- Ge3Sn (space group P3m1): PBE formation energy 0.08 eV/atom
- In3P2As (space group Imm2, No. 44): LDA formation energy -0.22 eV/atom
- Ta2NbN3 (space group P-6m2): LDA (remark: doubtful: it includes the strain energy of another functional's geometry) formation energy -1.56 eV/atom
- VWO4 (space group I-4m2): r²SCAN formation energy -2.25 eV/atom
- Nb4CAs3 (space group P3m1): PET-MAD-S 1.6 (machine-learned potential) formation energy -0.55 eV/atom
- hexagonal tungsten disilicide: MACE-MPA-0 (machine-learned potential) formation energy -0.29 eV/atom [observed: WSi2 (C11 tetragonal, I4/mmm): formation enthalpy -22 kcal/mol]
- GdCo12C6 (space group R-3m): PBE+U formation energy 0.05 eV/atom
- NaLaZr2O6 (space group Amm2, No. 38): PBEsol (remark: doubtful: it includes the strain energy of another functional's geometry) formation energy -3.23 eV/atom
- D019 V3Sn: PBE (remark: doubtful: it includes the strain energy of another functional's geometry) formation energy -0.02 eV/atom [observed: V3Sn (cubic, Pm-3n): formation enthalpy -66.9 kJ/mol, or -0.173 eV/atom (298 K)]
- PbZnSeTe (space group R3m, No. 160): PET-OMAD-S (machine-learned potential) formation energy -0.34 eV/atom
- TaMoCSi (space group R3m): PBEsol formation energy -0.28 eV/atom
- WPtSe4 (space group Pmn21, No. 31): rev-vdW-DF2 formation energy -0.24 eV/atom
- vanadium monoselenide (space group Fm-3m, No. 225), relaxed from the rocksalt structure: SCAN (remark: not the ground state; doubtful: it includes the strain energy of another functional's geometry) formation energy -0.83 eV/atom
- cubic perovskite lead titanate, input space group Pmmm, No. 47: r²SCAN formation energy -2.56 eV/atom [observed: PbTiO3 (macedonite, P4mm): formation enthalpy -1198.7 kJ/mol (298.15 K)]
- Y2ScInN4 (space group R-3m, No. 166): PBEsol formation energy -1.41 eV/atom
- Mn2Pb5BiO10 (space group I4/mmm, No. 139): PBE+U formation energy -1.49 eV/atom
- Sr2TiZrO6 (space group P4/mmm, No. 123): PBEsol formation energy -3.30 eV/atom
- ordered In0.5Ga0.5S (space group P-6m2, No. 187): LDA formation energy -0.65 eV/atom
- Heusler Ni2MnSn: WC (remark: doubtful: it includes the strain energy of another functional's geometry) formation energy -0.15 eV/atom [observed: formation enthalpy -119 kJ/mol (give or take 0.03, by high-temperature direct reaction calorimetry)]
- Hf2ZrGe3N8 (space group P1): PBE (remark: doubtful: it includes the strain energy of another functional's geometry) formation energy -0.72 eV/atom
- Y2TaNbO8 (space group P2, No. 3): LDA (remark: doubtful: it includes the strain energy of another functional's geometry) formation energy -3.62 eV/atom
- TaWO4 (space group Cmmm, No. 65): LAK (remark: doubtful: it includes the strain energy of another functional's geometry) formation energy -2.43 eV/atom
- lead metagermanate (space group Cmcm, No. 63): PBE+D3 (remark: doubtful: it includes the strain energy of another functional's geometry) formation energy -1.41 eV/atom
- TlSe (space group F-43m): LDA formation energy -0.08 eV/atom [observed: TlSe (I4/mcm): formation enthalpy -61.3 kJ/mol (298 K)]
- GeScSbS4 (space group I-4m2, No. 119): LDA formation energy -0.87 eV/atom
- GaAlNP (space group R3m, No. 160): r2SCAN+D4 formation energy -0.65 eV/atom
- rock-salt HfN (space group Fm-3m): PBE formation energy -1.71 eV/atom [observed: formation enthalpy -88.2 kcal/mol (B1, 298 K)]
- SnGe (space group F-43m): PBE+D3(BJ) formation energy 0.05 eV/atom
- Ba2GaTaO6 (space group P4/mmm): PBE formation energy -2.71 eV/atom
- AgLiCl2 (space group R-3m): PET-OMat-S (machine-learned potential) formation energy -1.24 eV/atom
- In2Al2N3Sb (space group P3m1, No. 156): r2SCAN+D3(BJ) formation energy -0.64 eV/atom
- Zr3Mo3C4Si2 (space group P-3m1): SevenNet-l3i5 (machine-learned potential) formation energy -0.48 eV/atom